Calculated properties

Hf2Ir2Co2ZnIn (space group P-4m2) / PBEsol / magnetic moment per atom: 0.13 μ_B/atom
Lu3MnFeSb3O14 (space group R-3m, No. 166), using the La3MnFeSb3O14 cell parameters / HSE06 / magnetic moment per atom: 0.41 μ_B/atom
VPt3 (space group P63/mmc, No. 194) / r2SCAN+rVV10 / magnetic moment per atom: 0.28 μ_B/atom [experiment: VPt3 (Cu3Au type, Pm-3m): saturation moment per atom = 0.0253 μB (atomically ordered)]
MnCu5Sb (space group P4/mmm, No. 123) / LDA / magnetic moment per atom: 0.54 μ_B/atom
Mn3Si (space group Pm-3n) / PBEsol+SOC / magnetic moment per atom: 0.42 μ_B/atom
Rh5Co (space group P-3m1, No. 164), +0.5% (0001) biaxial strain / BEEF-vdW / magnetic moment per atom: 0.33 μ_B/atom
Fe2CoPt2Ni3 (space group Pmmm, No. 47), at 16 gigapascals / revTPSS / magnetic moment per atom: 1.31 μ_B/atom
RuCu2Pt2Pd4 (space group Imm2, No. 44) / mBEEF / magnetic moment per atom: 0.38 μ_B/atom
OsCl4 (space group Cmmm, No. 65), (001) biaxial strain, ε∥ = +2%, ε⊥ = 0 / BEEF-vdW / magnetic moment per atom: 0.00 μ_B/atom
Cu2NiO2 (space group C2/c, No. 15), AFM ↑↓↑↓ / LDA+U / magnetic moment per atom: 0.00 μ_B/atom
BiNi2GaO6 (space group R3, No. 146) / SCAN+rVV10 (remark: doubtful) / magnetic moment per atom: 0.20 μ_B/atom
Mn3NbHg8 (space group P3m1, No. 156), at 10 gigapascals / r2SCAN / magnetic moment per atom: 0.85 μ_B/atom
ErOCl (space group P4/nmm, No. 129) / PBEsol+SOC / magnetic moment per atom: 0.96 μ_B/atom
Co2PdPtMn8 (space group C2/m, No. 12) / PBEsol (remark: doubtful) / magnetic moment per atom: 0.02 μ_B/atom
CoRu5Sn6 (space group C2/m), +2.4% biaxial strain in the (001) plane / LDA / magnetic moment per atom: 0.07 μ_B/atom
Co2NiSn (space group P4/mmm, No. 123) / GAM / magnetic moment per atom: 0.80 μ_B/atom
CrCo2Ge (space group P4/mmm, No. 123), +1.6% (110) biaxial strain / AM05 / magnetic moment per atom: 1.00 μ_B/atom
ZrV2S4 (space group Cm, No. 8), using the ZrV2Se4 cell parameters / PBEsol / magnetic moment per atom: 0.04 μ_B/atom
Mn4ZnGaN2 (space group P-6m2, No. 187) / HSE06 / magnetic moment per atom: 2.08 μ_B/atom
RuCo8 (space group I4/mmm, No. 139) / TM / magnetic moment per atom: 1.58 μ_B/atom
Pt4FeZn3 (space group I4/mmm, No. 139) / PBEsol / magnetic moment per atom: 0.48 μ_B/atom
FeCoPtNi (space group P2/m, No. 10) / PBEsol / magnetic moment per atom: 1.39 μ_B/atom [experiment: FeCoPtNi (alloy, Fm-3m): saturation moment per atom = 1.452 μB (50 K, isothermal magnetization)]
Pb2Cr3As2O2 (space group I-4m2, No. 119), -2% (001) biaxial strain / LDA / magnetic moment per atom: 0.37 μ_B/atom
MgNi2O4 (space group Cmcm) / HSE06 / magnetic moment per atom: 0.29 μ_B/atom